Simulation summary

Mg₂HgZnTe₄ [#160] | HSE06 hybrid DFT | theoretical smallest direct gap 1.361 eV
YAlSi [#63] | r2SCAN meta-GGA | density of states within about 0.2 eV of the Fermi level 0.257 states/eV per atom | Drude plasma energy (mean over directions) 3.411 eV | resistivity times mean free path, ρλ (mean over directions) 28.20 10⁻¹⁶ Ω m²
AgCNS [Pnnm], +0.75% biaxial strain in the (001) plane | r²SCAN+D3(BJ)+SOC | volume 19.3 Å³/atom; vs experiment: unstrained AgCNS (Pnnm): volume = 20.16 Å³/atom (diffraction)
CaAs₂S₄ [#166] | BEEF-vdW | mean electron effective mass 0.29 m_e
K₂CdGeS₄ [#5], at the lattice parameters of K₂CdSnS₄ | HSE06 hybrid DFT (remark: without LO-TO splitting) | highest zone-center phonon frequency 377 cm-1
Ca3Hf2ZrN6 [C2/m] | PET-MAD-S 1.6 (machine-learned potential) | transverse speed of sound in a polycrystal 4.422 km/s | elastic Debye temperature 617.4 K
CsZnAgSe₂ [#67] | DFT (PBEsol) | volume 28.1 Å³/atom
Co₂MnNiB₂ [#42], shear strain of +1.5% between the [001] and [100] directions | PBEsol+DMFT | largest lasting moment of a d shell in the paramagnet 2.611 μB | largest instantaneous moment of a d shell 3.017 μB